Task: estimate the HSE06 result for monoclinic Ga2Al2P3Sb [C2] (external pressure of 1.5 GPa).
Answer: a 12.50 Å, b 5.606 Å, lattice parameter c 5.605 Å, mass per unit volume 3.858 g/cm^3, average nearest-neighbour interatomic distance 2.390 Å and shortest Sb nearest-neighbour distance 2.577 Å

Q: What does r2SCAN give for Pd2B [Pnnm]?
A: The a is 4.711 Å, the b is 5.136 Å, the lattice parameter c is 3.146 Å, the mass per unit volume is 9.758 g/cm^3, the average nearest-neighbour interatomic distance is 2.110 Å and the shortest Pd nearest-neighbour distance is 2.110 Å.
Measurements on it find a = 4.692, b = 5.127, c = 3.11 Å (diffraction, on the paper's own axes) and a density of 9.93 g/cm³ (orthorhombic, theoretical density from lattice).

Q: What does r2SCAN give for trigonal Al2WO6 [P-31m]?
A: The a is 4.755 Å, the lattice parameter c is 4.274 Å, the mass per unit volume is 6.623 g/cm^3, the average nearest-neighbour interatomic distance is 1.897 Å, the shortest Al nearest-neighbour distance is 1.894 Å and the longest Al–neighbour distance in the first coordination sphere is 1.894 Å.

Q: What does rVV10 give for Ba4AgAs [P2/m]?
A: The a is 8.064 Å, the b is 4.736 Å, the lattice parameter c is 8.369 Å, the mass per unit volume is 4.031 g/cm^3, the average nearest-neighbour interatomic distance is 3.272 Å and the cell angle beta (conventional cell) is 109.3 degrees.